Calculated properties

According to SevenNet-0 (machine-learned potential), a neutral vacancy on the O sublattice (site 1 of 2) in Nb3Ba2KO9 in P-3m1 (vs. pure elements, 30 atoms/cell) has a defect formation energy of 5.62 eV.
At the PBE+D3(BJ) level, a Zr-for-Hf substitution (site 4 of 5) in HfSSe in P3m1 (sublattice concentration 1/15) shows a lattice constant a of 3.656 Å, a c-axis length of 29.61 Å, an avg. dopant–NN distance (6 neighbors) of 2.672 Å and a relative change in volume per atom of 0.053 %.
According to PBE, the (010) cotunnite-type calcium hydride surface in Pnma (thickness t = 3.5 Å) has a valence band maximum below the vacuum level of 5.13 eV.
At the HSE06@PBE level, a neutral vacancy on the O sublattice (site 3 of 6) in ZnHgSeSO8 in Pm (cell size N_atoms = 24) shows a calculated largest spacing between adjacent energy levels near the Fermi level of 3.289 eV and a calculated highest occupied to lowest unoccupied eigenvalue gap of 3.289 eV.
At the AM05 level, Pt substituting for Pd in PdTe2 in Pa-3 (1 in 8) shows a substitution energy E_sub of 0.11 eV.
According to r²SCAN+rVV10, an ultrathin sheet of iron(II) sulfide in P4/nmm (5-layer stack) (remark: doubtful) has a N(E) within ~0.2 eV of EF of 0.446 states/eV per atom.
At the MACE-MPA-0+D3(BJ) (machine-learned potential) level, Hg substituting for B in GaAlBAs3 in C2221 (1 in 4) shows a substitution energy E_sub of 0.36 eV.
According to PBE, the (101) tetragonal diiron boride surface (thickness t = 6.4 Å) has a workfunction of 3.92 eV. When Fe2B (I4/mcm) is measured, the work function is 3.3 eV.
At the PBE level, an ultrathin sheet of Sn4ZrHf3Se16 shows a workfunction of 5.82 eV.
At the PBEsol level, a neutral Rh vacancy in LaRh3B2 in P6/mmm (36-atom cell) shows a N(E) within ~0.4 eV of EF of 0.466 states/eV per atom.
According to r2SCAN, an In-for-Ga substitution (site 2 of 5) in AlGa5N6 in Cm (sublattice concentration 1/20) has a substitution energy E_sub of 1.62 eV.
According to PBEsol, Au2Ga3Ba in P-3m1 (remark: doubtful: the cell and its end members may not have kept one structure) has a BaGa5–BaAu5 mixing energy (P6/mmm endmembers as reference) of -154.9 meV atom⁻¹.
At the r2SCAN level, Li2BiNbO6 in R3 (remark: doubtful: it includes the strain energy of another functional's geometry) shows an E_f of -2.02 eV/atom.
At the PBE+D3(BJ) level, ZrHfS4 in P-3m1 shows a lattice constant a of 3.615 Å, a c-axis length of 45.89 Å, a ρ of 5.089 g/cm3, a mean nearest-neighbour distance of 2.546 Å and an average bond length from Hf to its 6 closest atoms of 2.539 Å.
According to PBE, Cd3F2Br3Cl in Fmm2 has an electron band mass of 0.28 m₀.
At the LDA level, Sn2Zn4SiGeN8 in P1 (remark: doubtful: it includes the strain energy of another functional's geometry) shows an E_f of -0.55 eV/atom.
According to HSE06, Ag2MgGeTe4 in C2 has a calculated energy gap of 1.03 eV.
At the PBEsol level, Se substituting for N in HfZrCN in R3m (1 in 7) shows a N(E) within ~0.4 eV of EF of 0.258 states/eV per atom.
According to PBE, neutral interstitial Li in ZnMgO2 in P3m1 (in-plane strain: +1.5% biaxial, plane: (0001), cell size: 36 atoms, μi = μi(pure element)) (remark: doubtful: it includes the strain energy of another functional's geometry) has a defect formation energy of 1.03 eV.
At the PBE level, AlCu2Ni in F-43m shows a N(E) within ~0.2 eV of EF of 0.394 states/eV per atom and a mean carrier speed at the Fermi energy of 8.194 10⁵ m/s.
According to r²SCAN+SOC, the (11-20) SnGeSeTe surface in R3m (thickness t = 4.2 Å) (remark: doubtful: it includes the strain energy of another functional's geometry) has a surface energy per unit area of 0.16 J/m².
According to PBEsol, the (11-20) Al3Cu4 surface in R-3m (thickness t = 4.0 Å) has a N(E) within ~0.2 eV of EF of 0.349 states/eV per atom.
At the MACE-MPA-0 (machine-learned potential) level, zincblende scandium nitride shows a maximum zone-centre phonon frequency ω_max of the modelled cell of 580.5 cm^-1.
At the PET-OMAD-S (machine-learned potential) level, GaSbP6 in R3m shows an E_f of -0.02 eV/atom.
According to PBEsol, a neutral Ge vacancy in SnGe in P63mc (36-atom cell, Ge-rich) has a defect formation energy of 1.34 eV.
According to PBE, a neutral Se vacancy in PdSe2 in Pa-3 (24-atom cell) has a mean outward NN displacement Δr around the defect of 0.016 Å and a largest displacement magnitude among host-lattice atoms of 0.153 Å.
According to r²SCAN+rVV10, W3GeSi5 in Fmm2 has a N(E) within ~0.2 eV of EF of 0.076 states/eV per atom.
According to optB88-vdW, I substituting for Te (next to 3 Nb) in NbWSe2Te2 in P3m1 (1 in 8) has a N(E) within ~0.4 eV of EF of 0.331 states/eV per atom.
At the r2SCAN level, cubic gallium phosphide shows an atomic volume of 20.6 Å³ per atom. As measured, it has a volume of 20.24 Å³/atom (diffraction).
At the PBEsol level, the (10-10) lutetium monosulfide surface in P63/mmc (thickness t = 18.8 Å) shows a calculated energy gap of 0.00 eV.
At the MACE-MPA-0 (machine-learned potential) level, TaP in P-6m2 shows an atomic volume of 15.4 Å³ per atom.
At the PBEsol level, SnGe2Se3 in P3m1 shows a lattice constant a of 4.005 Å, a c-axis length of 10.01 Å, a ρ of 5.981 g/cm3, a mean nearest-neighbour distance of 2.754 Å and a shortest interatomic distance of 2.706 Å.